According to MACE-MPA-0+D3(BJ) (machine-learned potential), SrZn2TeO6 (space group R-3) (remark: without LO-TO splitting) has a highest phonon wavenumber at q = 0 (without LO–TO splitting) of 651 1/cm.

According to PBEsol, Hg2Mg2S5Zn (space group R3m) (-2.25% equibiaxial strain in (11-20)) has a theoretical Eg^dir of 0.491 eV.

According to HISS, Au3Si (space group Pmm2) has a theoretical Eg of 0.00 eV.

According to r²SCAN, AgAu2Y (space group I4/mmm) has a resistivity–mean free path product in the basal plane of 10.22 10⁻¹⁶ Ω m² and a ρ0 × λ (∥ c) of 10.19 10⁻¹⁶ Ω m².

According to LDA, V4W (space group R-3m) (pressurized to 12 GPa) has an average DOS within approximately ±0.2 eV of the Fermi level of 1.241 states/eV per atom.

At the r²SCAN level, LiCu2P2 (space group I4/mmm) shows a lattice constant a of 3.854 Å, a unit-cell edge length c of 9.475 Å, a density ρ of 4.624 g/cm3 and a nearest-neighbor distance averaged over all atoms of 2.369 Å. In the lab, it shows a = 3.887, c = 9.55 Å (diffraction).

According to r²SCAN, Ag3AuFr4S4 (space group C2/m) has an average distance d_avg from Ag to the 2 nearest atoms of 2.365 Å and an average distance d_avg from Au to the 2 nearest atoms of 2.328 Å.

At the PET-OMat-S+D3(BJ) (machine-learned potential) level, Br2Cl4Rb2Se (space group I4/mmm) shows a volume of 29.7 Å³ per atom.

At the LAK level, CCr2Ga (space group R3m) shows a theoretical Eg of 0.00 eV. Experiment gives CCr2Ga (Cr2AlC type, P63/mmc) a band gap of 0 eV (a metal, no gap).

At the rigid-ion Morse (force field) level, Mg6O7Zn (space group I4/mmm) shows a polycrystalline shear modulus in the Voigt-Reuss-Hill approximation of 102.4 GPa, a Young's modulus (Voigt–Reuss–Hill average) of 256.0 GPa, a c11 of 309.8 GPa, a c12 of 94.79 GPa, a c13 of 107.5 GPa and a c33 of 299.3 GPa.

According to revTPSS, LaRuSn3 (space group I4mm) has a volume of 24.6 Å³ per atom. Measurements on LaRuSn3 (Pm-3n) find a volume of 23.34 Å³/atom (diffraction).

At the r2SCAN+D4 level, NaBiS2 (space group R-3m) (on the lattice of CuBiS2) (remark: without LO-TO splitting) shows a highest phonon wavenumber at q = 0 (without LO–TO splitting) of 544 1/cm.